{"compound": "half-Heusler MgCuSb", "method": "AM05", "mean atomic volume [A^3/atom]": 20, "expt.": "volume 19.55 Å³/atom (diffraction)"}